{"compound": "tungstenite (tungsten disulphide)", "space_group": "P6_3/mmc", "system": "ultrathin sheet, 3 ML", "lab value": "WS2 (R3m): ionisation energy 5.74 eV (film, 1 layer)", "method": "rev-vdW-DF2", "ionization potential [eV]": 5.43}
{"compound": "hexagonal GaTe", "space_group": "P63/mmc", "system": "sheet, 1 layer", "lab value": "GaTe (C2/m): ionisation energy 4.95 eV", "method": "DFT (LDA)", "ionization potential [eV]": 5.47}
{"compound": "AsTl", "system": "(110)-oriented slab, around 9 Å in thickness", "method": "PBE+D3(BJ)", "ionization potential [eV]": 4.66}
{"compound": "wurtzite indium(III) arsenide", "system": "(11-20) surface, d_slab = 8.7 Å", "lab value": "InAs (F-43m): ionisation energy 5.3 eV (photoemission threshold)", "method": "DFT (LDA)", "ionization potential [eV]": 5.27}